Lattice constant c: calculated and measured

CeVO4 (I41/amd)
- calculated, PBE0: 6.476 Å
- calculated, GGA-PBEsol: 6.395 Å
- calculated, GGA-PBE: 6.476 Å
- calculated, optB88-vdW: 6.481 Å
- calculated, HSE: 6.475 Å
- experiment: 6.482 Å (zircon, powder XRD)
- experiment: 6.498 Å (zircon, 300 K, neutron powder diffraction)
- experiment: 6.485 Å (zircon, powder x-ray diffraction)
- experiment: 6.496 Å (zircon)

Zn2TiO4 (P4322)
- calculated, r²SCAN: 8.395 Å
- calculated, HSE: 8.4 Å
- experiment: 8.427 Å (powder)
- experiment: 8.415 Å (powder XRD)

K3B6O10Br (R3m)
- calculated, LDA: 8.683 Å
- calculated, GGA-PBEsol: 8.893 Å
- calculated, r²SCAN: 8.859 Å
- calculated, HSE: 8.979 Å
- calculated, PBE0: 8.974 Å
- experiment: 8.859 Å (single crystal)

scheelite-type NaTcO4
- calculated, GGA-PBEsol: 11.62 Å
- experiment: 11.87 Å (scheelite type)

scheelite-type AgIO4
- calculated, GGA-PBEsol: 11.64 Å
- experiment: 12.1 Å (scheelite type)
- experiment: 12.044 Å (tetragonal)

delta-LiAlO2
- calculated, HSE: 8.314 Å
- calculated, GGA-PBE: 8.44 Å
- calculated, r²SCAN: 8.284 Å
- calculated, GGA-PBEsol: 8.32 Å
- experiment: 8.3 Å (δ)
- experiment: 8.3 Å (powder, diffraction)

Cs2Hg6S7 (P42nm)
- calculated, LDA: 4.097 Å
- calculated, PBE0: 4.211 Å
- calculated, GGA-PBEsol: 4.155 Å
- calculated, HSE: 4.214 Å
- calculated, r²SCAN: 4.21 Å
- experiment: 4.159 Å (tetragonal)
- experiment: 4.189 Å (tetragonal, 215 K)

YTi2Ga4 (I4/mmm)
- calculated, LDA: 5.328 Å
- calculated, r²SCAN: 5.453 Å
- experiment: 5.484 Å (diffraction)

MgZn2-type ZrRe2
- calculated, GGA-PBE: 8.671 Å
- calculated, r²SCAN: 8.648 Å
- experiment: 8.593 Å (MgZn2 type (C14), X-ray diffraction)

CuBS2 (I-42d)
- calculated, GGA-PBE: 9.074 Å
- calculated, GGA-PBEsol: 9.012 Å
- calculated, HSE: 8.948 Å
- calculated, r²SCAN: 9.037 Å
- experiment: 8.947 Å (powder X-ray diffraction)

LaPd2Sb2 (P4/nmm)
- calculated, r²SCAN: 10.42 Å
- calculated, LDA: 10.25 Å
- calculated, GGA-PBEsol: 10.4 Å
- calculated, GGA-PBE: 10.56 Å
- experiment: 10.266 Å (CaBe2Ge2 type, polycrystal, x-ray diffraction)

Mn3Fe2Si3 (P63/mcm)
- calculated, GGA-PBEsol: 4.605 Å
- calculated, r²SCAN: 4.701 Å
- experiment: 4.763 Å (300 K, time-of-flight neutron powder diffraction)
- experiment: 4.756 Å (hexagonal Mn5Si3-type, single crystal, 300 K, synchrotron single-crystal X-ray diffraction)

TmNi10Si2 (P4/nmm)
- calculated, GGA-PBE: 4.656 Å
- experiment: 4.654 Å (diffraction)

CeNi4B (P6/mmm)
- calculated, r²SCAN: 6.964 Å
- experiment: 6.992 Å (298 K)
- experiment: 6.984 Å (298 K)

MgPSe3 (R-3)
- calculated, HSE06+D3: 20.64 Å
- calculated, r2SCAN+D3(BJ): 20.15 Å
- experiment: 20.194 Å (single crystal, single-crystal X-ray diffraction)

rhombohedral BiFeO3 (R3c)
- calculated, HSE: 13.98 Å
- calculated, GGA-PBEsol: 13.63 Å
- calculated, optB88-vdW: 13.83 Å
- calculated, r2SCAN+U: 13.91 Å
- calculated, r²SCAN: 13.85 Å
- experiment: 13.868 Å (rhombohedrally distorted perovskite, single crystal, 300 K, hexagonal setting, single-crystal X-ray diffraction)